molybdenum iron boride MoFe₂B₄ (Immm), (001) surface, 18.8 Å thick film / DFT (PBEsol) / mean NN distance 1.937 angstrom / slab thickness between the outermost nuclei 17.09 angstrom / shortest interatomic distance d_min 1.778 angstrom
CdPb₄STe₄ (Cm), Cd_Pb⁰ defect (site 1 of 4), 30-atom simulation cell / DFT (r2SCAN) / average outward movement of the atoms coordinating the defect site -0.172 angstrom / largest displacement of a host atom 0.237 angstrom
indium(I) iodide (InI) (Cmcm) / rev-vdW-DF2 / atomic volume 37.0 Å^3/atom; vs experiment: volume = 37.35 Å³/atom (diffraction)
ZrPtGe (F-43m), (110) surface, 4.3 Å film / DFT (r2SCAN) / calculated direct band gap 0.325 eV
SnZrS₂Se₂ (Pm), two-dimensional (2D) nanosheet, N = 3 layers / rVV10 (remark: doubtful) / WF 6.11 eV
vanadium(III) oxychloride (VOCl) (Pmmn), two-dimensional (2D) nanosheet, N = 2 layers / r²SCAN+D3(BJ) / mean NN distance 2.098 angstrom / thickness between the outermost atoms 13.11 angstrom / average layer spacing d_avg 7.879 angstrom
Zr₂CSe (R-3m), Nᵢ⁰ defect, 28-atom simulation cell / DFT (PBE) / density of states within about 0.4 eV of the Fermi energy 0.310 states/eV per atom
Cu₃Zn₂ intermetallic (Immm) / DFT (PBE) / length of lattice vector a 2.656 angstrom / lattice parameter b 3.634 angstrom / lattice parameter c 13.32 angstrom / ρ_calc 8.304 g/cm3 / mean NN distance 2.601 angstrom / shortest interatomic distance d_min 2.592 angstrom